Simulation summary

We ran DFT-r2SCAN on Pb5STe4 (space group R-3m) (+1.5% biaxial strain in the (11-20) plane) and found that its lattice constant c is 56.38 Å, its density is 7.775 g/cm³, its mean distance to the nearest neighbour is 3.191 Å, its shortest distance from S to its first shell of neighbours is 3.039 Å, its longest distance from S to its first shell of neighbours is 3.137 Å and its strain normal to the (11-20) plane is -1.076 %.
We ran DFT-r2SCAN on LaPtAlO6 (space group P312) (-2% biaxial strain in the (10-10) plane) and found that its lattice constant c is 5.109 Å, its density is 6.665 g/cm³, its mean distance to the nearest neighbour is 1.949 Å, its shortest distance from La to its first shell of neighbours is 2.385 Å, its longest distance from La to its first shell of neighbours is 2.430 Å and its strain normal to the (10-10) plane is 1.937 %.
When scheelite-type scandium vanadate (-0.8% uniaxial strain along [110]) is calculated with DFT-HSE06, the lattice constant c is 10.67 Å, the density is 4.247 g/cm³, the mean distance to the nearest neighbour is 1.794 Å, the shortest distance from O to its first shell of neighbours is 1.711 Å, the longest distance from O to its first shell of neighbours is 1.722 Å and the mean transverse strain is 0.328 %. Measurements on unstrained ScVO4 (I41/amd) find a density of 3600 kg/m³, or 3.6 g/cm³.
We ran DFT-r2SCAN on Zr2Ni12Si7 (space group P-3) (-1.2% biaxial strain in the (11-20) plane) and found that its lattice constant c is 3.502 Å, its density is 7.096 g/cm³, its mean distance to the nearest neighbour is 2.307 Å, its shortest distance from Ni to its first shell of neighbours is 2.239 Å, its longest distance from Ni to its first shell of neighbours is 2.744 Å and its strain normal to the (11-20) plane is 1.190 %.
When CdSe (space group P42/mnm) (+4.5% biaxial strain in the (100) plane) is calculated with DFT-HSE06, the lattice constant c is 4.565 Å, the density is 5.105 g/cm³, the mean distance to the nearest neighbour is 2.688 Å, the shortest distance from Cd to its first shell of neighbours is 2.688 Å, the longest distance from Cd to its first shell of neighbours is 2.753 Å and the strain normal to the (100) plane is -6.641 %. Experiment gives unstrained CdSe (hexagonal, class 6mm, P63mc) a density of 5.68 g/cm³.
When Sn5S2Se2Te (space group R3m) (-0.8% biaxial strain in the (10-10) plane) is calculated with DFT-HSE06, the lattice constant c is 52.72 Å.
When NbVI6 (space group P-31m) (-1.5% uniaxial strain along [11-20]) is calculated with r2SCAN+D3(BJ), the lattice constant c is 6.529 Å, the density is 5.261 g/cm³, the mean distance to the nearest neighbour is 2.798 Å, the shortest distance from Nb to its first shell of neighbours is 2.790 Å, the longest distance from Nb to its first shell of neighbours is 2.801 Å and the mean transverse strain is 0.295 %.
We ran DFT-r2SCAN on Zr$_5$Ni$_4$Al (space group P4/m) (+1.6% uniaxial strain along [110]) and found that its lattice constant c is 3.279 Å, its density is 6.981 g/cm³, its mean distance to the nearest neighbour is 2.662 Å, its shortest distance from Ni to its first shell of neighbours is 2.572 Å, its longest distance from Ni to its first shell of neighbours is 2.904 Å and its mean transverse strain is -0.539 %.
We ran DFT-r2SCAN on Nb$_4$O$_5$ (space group P4$_2$/nmc) (+2.4% biaxial strain in the (100) plane) and found that its lattice constant c is 4.926 Å, its density is 6.851 g/cm³, its mean distance to the nearest neighbour is 2.110 Å, its shortest distance from O to its first shell of neighbours is 2.092 Å, its longest distance from O to its first shell of neighbours is 2.222 Å and its strain normal to the (100) plane is -2.165 %. Measurements on unstrained Nb4O5 (P42/nmc) find a = 6.651, c = 4.814 Å (diffraction).
When 4Hb-TaS2 (space group P63/mmc) (-1.5% uniaxial strain along [1-100]) is calculated with r2SCAN+D3(BJ), the lattice constant c is 23.85 Å, the density is 7.133 g/cm³, the mean distance to the nearest neighbour is 2.454 Å, the shortest distance from S to its first shell of neighbours is 2.450 Å, the longest distance from S to its first shell of neighbours is 2.471 Å and the mean transverse strain is 0.308 %. In experiments on unstrained TaS2 (4Hb, P63/mmc), a = 3.332, c = 23.62 Å. In experiments on unstrained TaS2 (phase not stated), the density is 6.86 g/cm³.
When CuAl2-type dimolybdenum boride (-3% biaxial strain in the (100) plane) is calculated with DFT-r2SCAN, the lattice constant c is 4.615 Å, the density is 9.530 g/cm³, the mean distance to the nearest neighbour is 2.328 Å, the shortest distance from Mo to its first shell of neighbours is 2.338 Å, the longest distance from Mo to its first shell of neighbours is 3.016 Å and the strain normal to the (100) plane is 2.702 %. As measured, unstrained Mo2B (I4/mcm) has a = 5.543, c = 4.735 Å (experimental value quoted from Kiessling). As measured, unstrained Mo2B (tetragonal, I4/mcm) has a density of 9.26 g/cm³.
When TaCoGa2 (space group Cmcm) is calculated with DFT-r2SCAN (remark: doubtful: two programs disagree under PBEsol), the lattice constant c is 6.230 Å.
When vanadium digermanide (VGe$_2$) (space group P6$_2$22) (+2.4% biaxial strain in the (11-20) plane) is calculated with DFT-r2SCAN, the lattice constant c is 6.721 Å, the density is 7.264 g/cm³, the mean distance to the nearest neighbour is 2.627 Å, the shortest distance from V to its first shell of neighbours is 2.635 Å, the longest distance from V to its first shell of neighbours is 2.848 Å and the strain normal to the (11-20) plane is -1.067 %. Experimentally, VGe2 (C40 (CrSi2 type), P6222) has a = 4.806, c = 6.634 Å (metastable, synthesized at high pressure, X-ray powder diffraction).
We ran DFT-r2SCAN on wurtzite CdTe (space group P63mc) (+0.8% biaxial strain in the (10-10) plane) and found that its lattice constant c is 7.658 Å, its density is 5.602 g/cm³, its mean distance to the nearest neighbour is 2.842 Å, its shortest distance from Cd to its first shell of neighbours is 2.842 Å, its longest distance from Cd to its first shell of neighbours is 2.855 Å and its strain normal to the (10-10) plane is -0.796 %. In experiments on unstrained CdTe (P63mc), a = 4.57, c = 7.47 Å. In experiments on unstrained CdTe (wurtzite, P63mc), the density is 5.9 g/cm³ (300 K).
We ran DFT-HSE06 on Na$_3$Ag$_3$As$_2$ (space group R-3m) (+3.6% uniaxial strain along [1-100]) and found that its lattice constant c is 20.32 Å, its density is 4.673 g/cm³, its mean distance to the nearest neighbour is 2.768 Å, its shortest distance from Na to its first shell of neighbours is 2.928 Å, its longest distance from Na to its first shell of neighbours is 3.861 Å and its mean transverse strain is -1.151 %.
We ran r2SCAN+rVV10 on Ge2BiSc3Te8 (space group Pm) (+1.5% uniaxial strain along [010]) (remark: doubtful: two programs disagree under rev-vdW-DF2) and found that its lattice constant c is 14.42 Å.